Formula & Space group & System & lab value & Functional & Remark & Result \\
\hline
Ti2Ag3 & Cmcm & - & - & DFT-r2SCAN & - & crystallographic density D$_x$ 8.184 g/cc; mean nearest-neighbour (NN) spacing 2.827 Å; a 14.26 Å; b lattice parameter 5.066 Å; length of lattice vector c 4.710 Å; mean bond length between the Ag site and its 12 nearest neighbours 2.887 Å \\
WV$_3$O$_8$ & #65 & -1% (001) biaxial strain & - & PET-OMat-S (machine-learned potential) & - & strain energy 1.870 meV per atom; mean in-plane stress σ$_∥$ (positive = tensile) -2.776 GPa \\
brookite (TiO$_2$) & - & sheared by +1.12% between the [001] and [010] axes & unstrained TiO2 (brookite, Pbca): band gap 3.2 eV (direct) & DFT-r2SCAN & - & calculated E$_{gap}$ 2.69 eV \\
PbZn2O3 & Immm & at 5 GPa & - & r2SCAN+D3(BJ) & - & directional harmonic mean hole mass ⟨1/m$_h$*⟩⁻¹ 0.819 mₑ \\
W$_4$Cr$_3$ & #166 & - & - & DFT-PBEsol & without LO-TO splitting & highest-frequency Γ mode without LO–TO splitting 267 cm-1 \\
WB & #141 & keeping the MnB lattice & - & DFT-PBEsol & - & incompressibility 902 GPa \\
TaSi$_3$CGe$_3$ & #156 & - & - & GFN1-xTB (tight binding) & - & lowest Γ-point phonon frequency excluding acoustic modes (imaginary reported as negative) 42.19 cm-1 \\
Cu$_2$ZnPbS$_2$Se$_2$ & #1 & - & - & PET-OMat-S (machine-learned potential) & - & volume 22.8 A^3/atom \\
KLi2LaBr6 & R3 & - & - & DFT-HSE06 & - & volume 31.2 A^3/atom \\
HfFe$_6$Ge$_4$Si$_2$ & #191 & - & - & DFT-HSE06 & doubtful: this method may have relaxed the cell to another structure than the given one & formation energy per atom -0.17 eV atom⁻¹ \\
WPt$_5$ & #123 & pressure: 8 GPa & - & DFT-PBEsol & - & volume 14.7 A^3/atom \\
NiAu7 & I4/mmm & - & - & HSE12s & - & calculated E$_{gap}$ 0.00 eV \\
alpha-PbO2-type GeO$_2$ & - & - & GeO2 (P42/mnm): volume 9.21 Å³/atom (diffraction) & DFT-PBEsol & - & volume 9.2 A^3/atom \\
In$_2$NSb & #156 & - & - & SevenNet-l3i5 (machine-learned potential) & - & formation energy per atom 0.19 eV atom⁻¹ \\
IrPtGe$_2$Si$_2$ & #166 & - & - & TM & - & calculated E$_{gap}$ 0.00 eV \\
TaPt$_6$Pb & #38 & -1% (100) biaxial strain & - & DFT-r2SCAN & - & a 8.092 Å; b lattice parameter 5.646 Å; length of lattice vector c 17.18 Å; crystallographic density D$_x$ 19.78 g/cc; mean nearest-neighbour (NN) spacing 2.738 Å; distance from platinum to the closest atom in its first coordination shell 2.709 Å \\
MgCd2SSe2 & Imm2 & - & - & BEEF-vdW & - & volume 27.9 A^3/atom \\
Ca3MgB16 & Pm & - & - & SevenNet-l3i5 (machine-learned potential) & - & formation energy per atom -0.26 eV atom⁻¹ \\
Zr$_4$HfC$_4$ & #87 & - & - & DFT-HSE06 & - & calculated E$_{gap}$ 0.00 eV \\
Ga2Al3N5 & C2/m & - & Ga2Al3N5 (alloy, P63mc): band gap 5.0 eV (film, 10 K, band-edge photoluminescence peak) & PBE0 & - & calculated minimum vertical band gap 4.951 eV \\
Sr$_3$MnN$_3$ & #176 & - & - & DFT-r2SCAN & - & magnetic moment per atom 0.20 μB/atom \\
Tl$_2$O$_6$BrCl & #160 & - & - & DFT-HSE06 & - & calculated minimum vertical band gap 5.475 eV; VRH shear modulus G 6.78 GPa; Young's modulus (Voigt–Reuss–Hill average) 17.22 GPa; C$_{11}$ 32.29 GPa; C$_{12}$ 13.94 GPa; C$_{13}$ 8.60 GPa \\
Sc3Ag3Te2Se4 & C2/m & +2.25% shear strain between [001] and [010] & - & DFT-PBEsol & - & calculated minimum vertical band gap 0.746 eV \\
CaSnO$_3$ & #148 & ε$_{biax}$ = -4.5% in the (0001) plane, all other strains zero & - & GLLB-SC & doubtful & directional harmonic mean hole mass ⟨1/m$_h$*⟩⁻¹ 2.951 mₑ \\
Al5SiS4 & I4/m & at 4 GPa & - & DFT-PBEsol & - & DOS near E$_F$ (about ±0.2 eV) 0.257 states/eV per atom \\
Ta2FeIr2CoAl2 & P-4m2 & - & - & PBEsol+DMFT & - & long-time d-shell moment in the paramagnet (maximum over sites) 1.285 μ_B; largest instantaneous d-shell magnetic moment 1.964 μ_B \\
Fe$_3$Co$_2$Ni$_7$ & #5 & +1% (001) biaxial strain & - & MEAM (force field) & - & volume 11.4 A^3/atom \\
Mn$_5$PtPdNi$_3$ & #38 & - & - & HSE12s & - & DOS near E$_F$ (about ±0.2 eV) 0.171 states/eV per atom; spin polarization P close to the Fermi level 31.38 %; maximum local spin moment 4.245 μ_B \\
Cs$_2$TlAlCl$_6$ & #225 & +1.5% (111) biaxial strain & - & GLLB-SC & doubtful & effective mass of electrons 0.51 mₑ \\
BaYPt$_4$ & #216 & - & - & MACE-MPA-0 (machine-learned potential) & - & lowest Γ-point phonon frequency excluding acoustic modes (imaginary reported as negative) 72.11 cm-1 \\
PbPtO3 & Cmcm & - & - & DFT-HSE06 & - & calculated E$_{gap}$ 1.42 eV \\
AlGaO$_3$ & #15 & +1.6% (001) biaxial strain & - & DFT-PBEsol & - & volume 10.0 A^3/atom \\